Calculated properties

Q: What does HSE06 give for Li2Al2SeS3 (space group P1) (P1 order with 58% unlike pairs)?
A: The formation energy from the elements is -1.3 eV atom⁻¹.

Q: What does vdW-DF2 give for NaLiGe2Cl6 (space group R3)?
A: The electron effective mass m* is 0.99 m_0.

Task: estimate the mBEEF result for W2SeTe3 (space group Pm) (+1.5% isotropic strain within the (001) plane).
Answer: electronic density of states near the Fermi level (within about 0.2 eV) 0.183 states/eV per atom

Task: estimate the PBEsol result for Sc4Sb2PTe (space group P4/mmm).
Answer: volume per atom 23 A^3/atom

Task: estimate the r²SCAN result for Mn6Fe3Co2Ni (space group Cm) (ε_biax = +1.5% in the (001) plane, all other strains zero).
Answer: electronic density of states near the Fermi level (within about 0.4 eV) 1.323 states/eV per atom, E_strained − E_unstrained 9.827 meV atom⁻¹ and mean biaxial stress (tension positive) 9.799 GPa

Task: estimate the PBEsol result for Hg2Be2SeTe3 (space group P3m1).
Answer: volume per atom 27 A^3/atom

Task: estimate the SevenNet-l3i5 (machine-learned potential) result for Sc2TiO (space group P63/mmc) (-1% biaxial strain in the (0001) plane).
Answer: E_strained − E_unstrained 2.142 meV atom⁻¹ and mean biaxial stress (tension positive) -2.242 GPa

Task: estimate the PET-MAD-S 1.6 (machine-learned potential) result for MgZnO2 (space group C2/m) (-3% biaxial strain in the (001) plane).
Answer: E_strained − E_unstrained 20.59 meV atom⁻¹ and mean biaxial stress (tension positive) -12.09 GPa

Task: estimate the HSE06 result for Rb2KNaCu2Sb2 (space group Pm) (in the Rb2KNaCu2As2 lattice).
Answer: avg. NN distance rNN 2.920 Å and average distance from the Sb site to its 2 nearest neighbors 2.483 Å

Task: estimate the PBEsol result for BaAuSn (space group P-6m2).
Answer: frequency of the lowest Γ-point optical mode (negative values denote imaginary frequencies) 74.30 cm-1

Task: estimate the PET-MAD-S 1.6 (machine-learned potential) result for In7GaP5Sb3 (space group R3m).
Answer: stiffness matrix element C44 23.56 GPa, Poisson's ratio νH in the Hill approximation 0.294, HV (empirical estimate) 4.025 GPa, polycrystalline longitudinal sound velocity 4.222 km s⁻¹, transverse sound velocity vt of the polycrystalline aggregate 2.280 km s⁻¹ and Debye temperature from elastic wave velocities 248.9 K

Task: estimate the r²SCAN result for delafossite ScCuO2 (space group R-3m) (+3% isotropic strain within the (0001) plane).
Answer: volume per atom 13 A^3/atom
In the lab, unstrained ScCuO2 (R-3m) shows a volume of 12.75 Å³/atom (diffraction).